Computed values

crystal  symmetry  system  method  remark  result  experiment
Hf2CSn MAX phase  P63/mmc  -  WC  -  electronic DOS in a window of about ±0.2 eV centered on the Fermi energy 0.380 states/eV per atom  -
FeIr3Rh  Cm  -  PBEsol  not the ground state  electronic DOS in a window of about ±0.4 eV centered on the Fermi energy 1.065 states/eV per atom; spin polarisation in the vicinity of the Fermi level 2.50 %; modulus of rigidity (Hill average) 182.7 GPa; Young's modulus (Voigt–Reuss–Hill average) 457.4 GPa; largest normal-mode wavenumber at the simulation cell's Brillouin-zone center 225.8 1/cm; largest single-site spin moment (m_max) 2.455 μB  -
KSr2NSe  P4/mmm  -  r²SCAN  -  density 3.763 g cm⁻³; nearest-neighbor distance averaged over all atoms 2.770 Å; lattice constant a 5.090 Å; unit-cell edge length c 5.235 Å; avg. NN distance at the K site (2 neighbors) 2.617 Å  -
LiIr  P-6m2  -  AM05  -  electronic DOS in a window of about ±0.2 eV centered on the Fermi energy 0.640 states/eV per atom; polarization-averaged intraband plasma energy 7.077 eV; ab-plane unscreened plasma frequency 8.660 eV; Drude plasma frequency for light polarized along c 0.513 eV; directionally averaged resistivity–mean free path product 7.961 10⁻¹⁶ Ω m²; basal-plane resistivity scaling figure of merit (ρ0λ) 5.323 10⁻¹⁶ Ω m²  -
GeSn6C  P3m1  -  PET-OMAD-S (machine-learned potential)  -  E_f 0.44 eV/atom  -
LaPt2Zn3  P6/mmm  -  PBEsol  -  basal-plane resistivity scaling figure of merit (ρ0λ) 18.04 10⁻¹⁶ Ω m²; ρ0 × λ (∥ c) 6.043 10⁻¹⁶ Ω m²; Poisson's ratio νH in the Hill approximation 0.336; longitudinal wave velocity of the polycrystalline aggregate 4.101 km/s; vt (polycrystal) 2.040 km/s; elastic-constant Debye temperature TD 261.6 K  -
TiTaWAl  P4mm  -  rSCAN  -  electronic DOS in a window of about ±0.2 eV centered on the Fermi energy 0.533 states/eV per atom; average electron speed at the Fermi level 2.965 10⁵ m/s  -
Cd5S2Te3  Imm2  -  Stillinger-Weber (force field)  -  bulk modulus 49 GPa  -
CaInSiH  P3m1  -  LDA  without LO-TO splitting  highest phonon wavenumber at q = 0 (without LO–TO splitting) 1226 1/cm  -
ZrMoC  P31m  keeping the TiMoC lattice  PBEsol  -  electronic DOS in a window of about ±0.2 eV centered on the Fermi energy 0.549 states/eV per atom  -
KAgCu2Br4  I222  -  HSE06  -  theoretical Eg 3.12 eV  -
MgSnP2O8  C2/m  under biaxial strain of -1% in the (100) plane  r²SCAN  -  εs 7.5  -
Zn2SnGeP4  I-4  under +2.4% shear between [100] and [001]  r²SCAN  -  nearest-neighbor distance averaged over all atoms 2.368 Å; shortest P–X distance (X in the first shell) 2.335 Å; distance from phosphorus to the furthest atom in its first coordination sphere 2.517 Å  -
Zr4ZnC2Sb  P-6m2  -  HSE06  -  E_f -0.78 eV/atom  -
CuSeO3 (copper selenite)  P-1  -  rVV10+SOC  not the ground state  largest single-site spin moment (m_max) 0.569 μB; largest absolute orbital contribution to an atom's magnetic moment 0.059 μB  CuSeO3 (monoclinic, P21/c): ordered moment = 0.46 μB (for Cu, 1.5 K, neutron diffraction)
Ta4GaInC2  P-6m2  -  HSE06  -  theoretical Eg 0.00 eV  -
zircon-type hafnium silicate  -  -  SCAN+rVV10  -  volume per atom 10.6 Å^3/atom  volume = 10.73 Å³/atom (diffraction)
scheelite-type BaWO4  I41/a  -  PBEsol  -  bulk modulus 63 GPa  bulk modulus = 57 GPa
Si3N2O3  Cmcm  -  PBEsol  -  density 3.765 g cm⁻³; nearest-neighbor distance averaged over all atoms 1.781 Å; lattice constant a 3.490 Å; lattice constant b 8.960 Å; unit-cell edge length c 9.042 Å; avg. NN distance at the Si site (6 neighbors) 1.850 Å  -
1T-PtSe2  P-3m1  -  rev-vdW-DF2  -  electronic DOS in a window of about ±0.4 eV centered on the Fermi energy 0.290 states/eV per atom  -
AlSiP  P3m1  -  LDA  -  theoretical Eg 0.92 eV  -
LaO2  C2/m  -  optB88-vdW  -  volume per atom 15.7 Å^3/atom  -
Nb2RuNiSn2  I-42d  -  PBEsol+DMFT  -  largest screened d-shell local moment in the paramagnetic phase 0.037 μB; maximum instantaneous local moment of a d shell 1.744 μB  -
ordered In0.6Ga0.4As  R3m  -  PBEsol  -  E_f -0.22 eV/atom  -
Cd7S2Se2Te3  C2/m  -  HSE06  -  electronic DOS in a window of about ±0.4 eV centered on the Fermi energy 0.115 states/eV per atom  -
AlBN2  Cm  under biaxial strain of +1.5% in the (001) plane  rev-vdW-DF2  -  lowest optical-branch frequency at the BZ center (negative for an imaginary mode) 245.2 1/cm; κl,avg (300 K) 172.1 W/m·K; orientation-averaged phonon thermal conductivity at 300 K for isotopically pure material 177.3 W/m·K  -
HfPt3Zr4N2  Fmmm  -  HSE03  -  volume per atom 16.7 Å^3/atom  -
ZnAl2TiO6  R3  -  G0W0+BSE  -  binding energy of the lowest zero-momentum exciton 0.898 eV; energy of the first bright exciton 4.700 eV; real part of the complex refractive index at 589 nm with excitonic effects 2.010  -
YScIn2N4  P4mm  under biaxial strain of -2% in the (001) plane  r²SCAN  without LO-TO splitting  highest phonon wavenumber at q = 0 (without LO–TO splitting) 600 1/cm  -
BaSrSn4As4  P2/m  on the lattice of BaSrGe4As4  r2SCAN+rVV10  without LO-TO splitting  highest phonon wavenumber at q = 0 (without LO–TO splitting) 222 1/cm  -
SrPt3Tl2  P6/mmm  -  PBEsol  -  E_f -0.36 eV/atom  -
rock-salt AgCl  Fm-3m  +0.8% uniaxial strain along [111]  PBEsol  without LO-TO splitting  highest phonon wavenumber at q = 0 (without LO–TO splitting) 118 1/cm  unstrained AgCl (Fm-3m): highest zone-centre phonon = 105 cm⁻¹ (290 K, far-infrared reflection)